Calculated properties

1. Ge2SeTe [#166]: DFT (PBE) theoretical smallest direct gap 0.146 eV
2. HfZrSiO6 [P3m1]: HSE06 hybrid DFT theoretical smallest direct gap 3.869 eV
3. BiSbS3 [C2], +3% biaxial strain in the (001) plane: HSE06@PBE theoretical smallest direct gap 1.968 eV
4. Ga5AlN6 [#146]: r2SCAN+rVV10 theoretical smallest direct gap 2.751 eV
5. 4H-SiC [#186], under 12 GPa: GW (G0W0 from PBE) theoretical smallest direct gap 4.376 eV [experiment: SiC (3C, F-43m) at ambient pressure: smallest direct gap = 6.0 eV (298 K)]
6. baddeleyite-type HfO2, (001)-plane biaxial strain: +2%, cell clamped out of plane: HSE06@PBE theoretical smallest direct gap 5.851 eV [experiment: unstrained HfO2 (monoclinic, P21/c): smallest direct gap = 5.61 eV (powder, 300 K, diffuse reflectance)]
7. K4GeCS6 [#189]: HSE06@PBE theoretical smallest direct gap 3.034 eV
8. γ-Si3N4 [Fd-3m]: DFT (PBE) theoretical smallest direct gap 3.374 eV [experiment: band gap = 4.85 eV (powder, soft X-ray emission and absorption)]
9. NaLiNb2O6 [R3]: PBE0 theoretical smallest direct gap 5.345 eV
10. HfTiO4 [P-4m2], at 3 GPa: DFT-LDA theoretical smallest direct gap 2.386 eV
11. MgZnO2 [#46]: DFT (PBEsol) theoretical smallest direct gap 1.739 eV [experiment: MgZnO2 (alloy, P63mc): band gap = 4.5 eV (film)]
12. Ba2Sb2O5 [P21/c], +2% biaxial strain in the (001) plane: GLLB-SC theoretical smallest direct gap 3.252 eV
13. K2TlScBr6 [#225]: BLYP theoretical smallest direct gap 2.693 eV
14. In2GaAlN4 [#8], [100] axis strained uniaxially by -2%: HSE06@PBE theoretical smallest direct gap 1.764 eV
15. rock-salt NaF: DFT (PBEsol) theoretical smallest direct gap 6.199 eV [experiment: band gap = 11.0 eV]
16. HfGe3O8 [#12], at the lattice parameters of HfTi3O8: DFT (PBE) theoretical smallest direct gap 1.318 eV
17. Pb3ZrTi2O9 [P4mm]: r2SCAN meta-GGA theoretical smallest direct gap 3.216 eV
18. Ba2TiPbO6 [#123], under 5 GPa: RPBE (remark: doubtful: the gap is so narrow that the bands may be crossed or inverted) theoretical smallest direct gap 0.338 eV
19. GaN: HSE06 hybrid DFT theoretical smallest direct gap 2.762 eV [experiment: band gap = 3.39 eV (bulk)]
20. Ba3P4 [#43]: HSE06@PBE theoretical smallest direct gap 1.073 eV
21. YAl3N4 [Pm]: DFT (PBE) theoretical smallest direct gap 2.940 eV
22. Sn2SSe [#31], [001] axis strained uniaxially by -1%: HSE06 hybrid DFT theoretical smallest direct gap 1.440 eV
23. CaBi2SnO6 [#148]: AM05 theoretical smallest direct gap 2.812 eV
24. AlB3N4 [#6], [100]–[010] shear strain: +5.4%: DFT (PBEsol) theoretical smallest direct gap 3.535 eV